Task: estimate the DFT-PBEsol result for α-cristobalite GeO2 (P41212) (+2.4% biaxial strain in the (001) plane, other dimensions held).
Answer: theoretical smallest valence-to-conduction band gap at the same k-point 3.355 eV
In the lab, unstrained GeO2 (rutile, P42/mnm) shows a band gap of 4.68 eV.

Q: What does GLLB-SC give for ZnCd4Te5 (Imm2) (-2% biaxial strain in the (001) plane)?
A: The theoretical smallest valence-to-conduction band gap at the same k-point is 1.348 eV.
Experimentally, Cd0.8Zn0.2Te (alloy, F-43m) has an optical gap of 1.57 eV (300 K, transmission cut-on energy, optical transmission).

Task: estimate the DFT-PBEsol result for Sr2TiSnO6 (I4/m) (-4.5% biaxial strain in the (100) plane).
Answer: theoretical smallest valence-to-conduction band gap at the same k-point 3.427 eV

Task: estimate the AM05+SOC result for ZrHfSi2O8 (I-4m2).
Answer: theoretical smallest valence-to-conduction band gap at the same k-point 5.143 eV

Task: estimate the HSE06@PBE result for a nanosheet of Sn3Se4S2 (-2% uniaxial strain in its plane, at right angles to a shortest lattice vector).
Answer: theoretical smallest valence-to-conduction band gap at the same k-point 2.047 eV

Q: What does DFT-r2SCAN give for a nanosheet of Sb2SeTe2?
A: The theoretical smallest valence-to-conduction band gap at the same k-point is 1.049 eV.

Q: What does r²SCAN+D3(BJ) give for 2H-SnS2 (-2.4% biaxial strain in the (0001) plane)?
A: The theoretical smallest valence-to-conduction band gap at the same k-point is 2.272 eV.
When unstrained SnS2 (CdI2 type, P-3m1) is measured, the smallest direct gap is 2.88 eV (single crystal, forbidden direct transitions, optical absorption).

Q: What does DFT-PBEsol give for cubic ZrPbO3?
A: The theoretical smallest valence-to-conduction band gap at the same k-point is 2.307 eV.

Q: What does PBE0 give for AlSb?
A: The theoretical smallest valence-to-conduction band gap at the same k-point is 2.906 eV.
As measured, it has a smallest direct gap of 2.2 eV.

Q: What does HSE06@PBE give for KHF2 (I4/mcm) (+1.2% biaxial strain in the (110) plane)?
A: The theoretical smallest valence-to-conduction band gap at the same k-point is 9.675 eV.

Task: estimate the HSE06@PBE result for WMoS4 (Pm) (+0.5% biaxial strain in the (001) plane).
Answer: theoretical smallest valence-to-conduction band gap at the same k-point 2.114 eV
As measured, unstrained Mo0.5W0.5S2 (alloy, 2H, P63/mmc) has a smallest direct gap of 1.94 eV (80 K, reflectance spectroscopy).

Task: estimate the DFT (LDA) result for a nanosheet of MoWS3Se (+0.8% uniaxial strain in its plane, at right angles to a shortest lattice vector).
Answer: theoretical smallest valence-to-conduction band gap at the same k-point 1.620 eV